Ba3PbO (Pm-3m), on the lattice of Sr3PbO by GGA-PBE => density of states within about 0.2 eV of the Fermi level 0.210 states/eV per atom
PtNiGeSi (No. 6), +3% equibiaxial strain in (100) by RPBE => density of states within about 0.2 eV of the Fermi level 0.310 states/eV per atom
TaNbTe4 (No. 187), -1% equibiaxial strain in (0001) by DFT-LDA => density of states within about 0.2 eV of the Fermi level 0.992 states/eV per atom
TaWCN (Pmm2), +3% uniaxial strain along [001], other dimensions held by GGA-PBE => mean distance to the nearest neighbour 2.224 Å, shortest distance from Ta to its first shell of neighbours 2.259 Å, longest distance from Ta to its first shell of neighbours 2.291 Å
δ1-MoN by vdW-DF-cx => calculated band gap 0.00 eV [measured: MoN (phase not stated): band gap 0 eV (a metal, no gap)]
tetragonal CuI by HSE => calculated band gap 2.82 eV [measured: CuI (F-43m): band gap 3.0 eV (approximate)]
W2MoSi6 (No. 12), +0.5% equibiaxial strain in (010) by r²SCAN => lattice constant a 8.485 Å, lattice constant b 3.199 Å, lattice constant c 9.680 Å, density 8.639 g/cm³, mean distance to the nearest neighbour 2.596 Å, shortest distance from Si to its first shell of neighbours 2.586 Å
ZrGe5N8 (R-3m) by SevenNet-l3i5 (machine-learned potential) => formation energy -0.13 eV/atom
NiSb (No. 216) by rSCAN => density of states within about 0.2 eV of the Fermi level 0.792 states/eV per atom, mean Fermi velocity 7.197 10⁵ m/s, energy relative to the P63/mmc structure 472.2 meV/atom
SnSiO4 (No. 20) by GGA-PBE => formation energy -2.03 eV/atom
SrCaHf2O6 (No. 225) by GGA-PBEsol => density 7.122 g/cm³, mean distance to the nearest neighbour 2.207 Å, lattice constant a 8.151 Å, mean distance from the Hf site to its 6 nearest neighbours 2.038 Å
Pd2Si (No. 194), at 6 gigapascals by PET-MAD-S 1.6 (machine-learned potential) => volume 13.6 Å³/atom [measured: Pd2Si (P-62m) at ambient pressure: volume 13.94 Å³/atom (diffraction)]
rock-salt YAs (Fm-3m) by r²SCAN => density of states within about 0.2 eV of the Fermi level 0.078 states/eV per atom
Al6PAs5 (No. 156) by DFT-LDA => volume 22.0 Å³/atom
GaFeO3 (No. 221) by GGA-PBE => volume 10.4 Å³/atom
NbWO5 (No. 38) by PET-OMAD-S (machine-learned potential) => shear modulus (Hill average) 68.57 GPa, Young's modulus (Hill average) 185.0 GPa, highest zone-centre vibration of the computed cell 750.9 cm⁻¹, Poisson's ratio (Hill average) 0.349, longitudinal speed of sound in a polycrystal 6.861 km/s, transverse speed of sound in a polycrystal 3.305 km/s
VFeO3 (R32) by SevenNet-l3i5 (machine-learned potential) => volume 10.6 Å³/atom
In2AlB3P6 (P-6) by r²SCAN+rVV10 (remark: doubtful) => density of states within about 0.4 eV of the Fermi level 0.061 states/eV per atom
BaAl2SnO6 (R32) by r²SCAN+rVV10 (remark: doubtful: it includes the strain energy of another functional's geometry) => formation energy -2.69 eV/atom
CsRbF2 (P4/mmm) by GGA-PBE (remark: doubtful) => hole mass (harmonic mean over directions) 1.992 m_e
ScCd2 (I41/amd) by GGA-PBE => formation energy -0.18 eV/atom
Hf3Zr3N4 (C2/m) by GGA-PBE => density of states within about 0.2 eV of the Fermi level 0.416 states/eV per atom
LaFeSi (No. 129), [110] axis strained uniaxially by -1% by MACE-MPA-0 (machine-learned potential) => lowest optical phonon at the zone centre (negative if imaginary) 84.08 cm⁻¹
LaBiIn2O6 (P-3m1), -1.6% biaxial strain in the (0001) plane by PBEsol0 => calculated smallest direct gap 4.264 eV
Nb8CN7 (No. 12), [100] axis strained uniaxially by +1% by PET-OMAD-S (machine-learned potential) => energy relative to the unstrained cell 1.309 meV/atom, uniaxial stress, positive in tension 3.984 GPa
LaZn2 (No. 74), at 4 gigapascals by r²SCAN => longest distance from Zn to its first shell of neighbours 2.661 Å, change in volume -7.575 %
Ge2Bi2Te5 (No. 8) by DFT-LDA => volume 31.1 Å³/atom
cubic perovskite GeTiO3 by r²SCAN => volume 11.5 Å³/atom
TaWMo2Se8 (No. 25) by GFN1-xTB (tight binding) => volume 19.1 Å³/atom
ScNbO4 (Cmmm), +2.4% biaxial strain in the (010) plane, other dimensions held by GGA-PBEsol => electron effective mass 0.84 m_e
ReMoO6 (No. 99) by GGA-PBE => volume 13.8 Å³/atom
InAl2P2As (No. 156) by SevenNet-l3i5 (machine-learned potential) => volume 23.4 Å³/atom